Computed values

1. Ba$_2$Cu$_2$PAs [P$\bar{6}$m2], ε$_{biax}$ = +1.5% in the (10$\bar{1}$0) plane: r2SCAN meta-GGA volume 24.8 Å³/atom
2. PbMoO$_4$ [I4$_1$/amd]: r2SCAN meta-GGA theoretical band gap 3.19 eV
3. Sr$_2$SiO$_4$ [I4/mmm]: WC energy of formation -2.91 eV/atom; vs lab value: Sr2SiO4 (phase not stated): formation enthalpy = -2304.5 kJ/mol, or -3.4121 eV/atom (298 K)
4. W$_3$ReO$_{12}$ [Cm]: DFT-LDA (remark: doubtful) volume 13.4 Å³/atom
5. CdTiO3 [Pnma]: M06-2X theoretical smallest direct gap 7.240 eV; vs lab value: band gap = 2.8 eV (powder, diffuse reflectance)
6. Co$_6$NiTa$_2$Si$_2$ [P3m1]: SevenNet-l3i5 (machine-learned potential) lowest optical phonon at the zone centre (negative if imaginary) 59.43 cm⁻¹
7. SrSiO3 [Pm-3m], -1% biaxial strain in the (001) plane: r²SCAN0 theoretical smallest direct gap 7.168 eV, energy relative to the unstrained cell 2.614 meV/atom, mean in-plane stress, positive in tension -4.093 GPa
8. In2Al5As4Sb3 [R3m], +1.5% uniaxial strain along [0001]: HSE06 hybrid DFT theoretical smallest direct gap 0.242 eV
9. BaGe$_4$O$_9$ [P321], ε$_{biax}$ = -1.6% in the (11$\bar{2}$0) plane: r2SCAN meta-GGA lattice constant a 11.55 Å, lattice constant c 4.679 Å, density 5.188 g/cm³, mean distance to the nearest neighbour 1.824 Å, shortest distance from Ge to its first shell of neighbours 1.734 Å, longest distance from Ge to its first shell of neighbours 1.902 Å; vs lab value: unstrained BaGe4O9 (P321): a = 11.61, c = 4.74 Å (X-ray powder diffraction); unstrained BaGe4O9 (hexagonal): density = 5.09 g/cm³
10. Sc$_2$FeGa$_4$Ge$_2$ [I4/mmm]: HISS volume 16.8 Å³/atom
11. Sn$_7$STe$_6$ [C2/m]: DFT (PBEsol) energy of formation -0.30 eV/atom
12. Ba$_2$RuZnO$_6$ [Fm$\bar{3}$m]: r²SCAN+D3(BJ)-ATM (remark: not the ground state) theoretical band gap 0.00 eV
13. TaNb$_2$MoS$_8$ [P$\bar{6}$m2], uniaxial [1$\bar{1}$00] strain of +4.5%: r²SCAN+D3(BJ) mean transverse strain -0.881 %
14. B1 RbF: DFT (PBEsol) (remark: doubtful) hole mass (harmonic mean over directions) 2.727 m_e
15. K$_2$PbCd$_2$Te$_4$ [C2/m]: HSE06 hybrid DFT volume 36.2 Å³/atom
16. LaNi$_7$O$_{12}$ [Im$\bar{3}$], at 3 GPa: HSE06 hybrid DFT net moment 0.35 μB/atom
17. Sr$_3$V$_2$O$_8$ [C2/m], lattice fixed to that of Ca$_3$V$_2$O$_8$: HSE06 hybrid DFT theoretical band gap 5.36 eV; vs lab value: unstrained Sr3V2O8 (rhombohedral, R-3m): optical gap = 3.85 eV (fundamental absorption boundary, optical absorption)
18. CoPtNi$_6$ [P$\bar{6}$m2]: PBEsol+SOC theoretical band gap 0.00 eV
19. Cs2CrOBr5 [I4mm]: r2SCAN meta-GGA density 4.016 g/cm³, mean distance to the nearest neighbour 2.588 Å, lattice constant a 7.533 Å, lattice constant c 10.69 Å, mean distance from the Cr site to its first shell of neighbours 1.592 Å
20. V$_3$Rh$_2$Pt [P4/mmm]: MACE-MPA-0 (machine-learned potential) energy of formation -0.43 eV/atom
21. tetragonal BaWO$_4$, shear strain of +2.25% between the [001] and [110] directions: mBEEF (remark: doubtful) hole mass (harmonic mean over directions) 3.415 m_e
22. NbNO$_2$F$_6$ [C2/m], at 1 GPa: MACE-MPA-0+D3(BJ) (machine-learned potential) (remark: doubtful: it relaxed to a cell whose proportions differ from the given one's by over 8%) volume 13.8 Å³/atom
23. ZrS$_2$ [P6$_3$mc]: HSEsol theoretical smallest direct gap 2.329 eV
24. RbNaPo [P4/nmm]: vdW-DF-cx volume 39.8 Å³/atom
25. Ir2GaB2 [I4/mmm]: PET-OMAD-S (machine-learned potential) lowest optical phonon at the zone centre (negative if imaginary) 121.8 cm⁻¹
26. CrMn$_3$Ni$_2$ [Amm2]: DFT (PBEsol) reflectance at 589 nm 72.55 %, refractive index at 589 nm 3.790, refractive index at 193 nm 0.891
27. Ta$_7$Pt [I4/mmm]: r2SCAN meta-GGA volume 17.6 Å³/atom
28. SrCu$_3$Sn$_4$O$_{12}$ [Im$\bar{3}$]: HSE06 hybrid DFT (remark: doubtful: it includes the strain energy of another functional's geometry) energy of formation -1.57 eV/atom
29. Pb$_3$MoO$_6$ [C2/m]: r2SCAN meta-GGA hole mass (harmonic mean over directions) 0.576 m_e, median energy of the optical transitions 4.597 eV
30. WCu$_3$Al$_2$ [P6$_3$/mmc]: SevenNet-0 (machine-learned potential) energy of formation -0.07 eV/atom
31. V$_3$In [P4/mmm], lattice fixed to that of Nb$_3$In: HISS bulk modulus 34 GPa
32. Cd$_3$Mg$_3$S$_2$Te$_4$ [Pm]: r2SCAN meta-GGA energy of formation -0.89 eV/atom